Calculated properties

zircon erbium vanadate was studied in r²SCAN+rVV10, where its V/N equals 12.8 Å3/atom. In experiments on it, the volume is 13.17 Å³/atom (diffraction).
zinc hexathiohypodiphosphate (C2/m, No. 12) was studied in optB88-vdW, where its V/N equals 20.2 Å3/atom.
Within r2SCAN, olivine-type Mg2GeSe4 is found to have a V/N of 23.9 Å3/atom.
Within r²SCAN+D3, Cs3Cu2I5 (Pnma, No. 62) is found to have a V/N of 41.9 Å3/atom. Measurements on it find a volume of 42.57 Å³/atom (diffraction).
δ3-molybdenum mononitride was studied in PBE+D3, where its V/N equals 9.9 Å3/atom. Experiment gives it a volume of 10.01 Å³/atom (diffraction).
D019 yttrium trialuminide (P63/mmc, No. 194) was studied in HSE06, where its V/N equals 19.6 Å3/atom.
Within PBE+D3, chalcopyrite lithium indium ditelluride is found to have a V/N of 32.0 Å3/atom.
Within MS2, Cu2O(SO4) (C2/m) is found to have a V/N of 12.1 Å3/atom. As measured, it has a volume of 11.94 Å³/atom (diffraction).